First-principles data

Formula, Symmetry, Case, Method, Calculated VBM–CBM gap [eV], observed
TaNb2Te6H3, Cm, -, HSE06+D3(BJ), 1.26, -
MgTi₂C, P6₃/mmc, -, HSE06, 0.00, -
rhombohedral WS₂, -, "(0001)-plane biaxial strain: +4.5%, cell clamped out of plane", r2SCAN+D3(BJ), 0.40, "unstrained WS2 (3R, R3m): optical gap 2.07 eV"
YZn2AlSi, Imm2, -, r2SCAN-L, 0.00, -
TaPt2Cu, Pmmm, -, optB88-vdW, 0.00, -
tetragonal LaVO4, I41/amd, -, LDA+U, 3.26, "LaVO4 (monoclinic monazite, P21/c): band gap 3.4 eV (powder, 300 K, diffuse reflectance)"
CuCo₂Al₃, P4/mmm, -, r2SCAN, 0.00, -
Sn2S2SeTe, P3m1, -1% uniaxial strain along [1-100], HSE06+D3(BJ), 0.00, -